Simulation summary

Calculations on CoB2SnO6 in R-3 with r²SCAN yield a maximum spin magnetic moment on a single atom of 2.723 μB.
Calculations on AuFeClBr3 in P1 with N12 yield a maximum spin magnetic moment on a single atom of 3.486 μB.
Calculations on MgZnPbMnO₆ in R3, rhombohedral with r²SCAN yield a maximum spin magnetic moment on a single atom of 2.845 μB.
Calculations on Ba₂MnMoO₆ in Fm3̄m, cubic with optB88-vdW+SOC yield a maximum spin magnetic moment on a single atom of 3.532 μB and a max. abs. orbital moment on a single atom of 0.016 μB. In experiments on it, the ordered moment is 4.04 μB (cubic rock-salt-ordered double perovskite, powder, for Mn, neutron diffraction).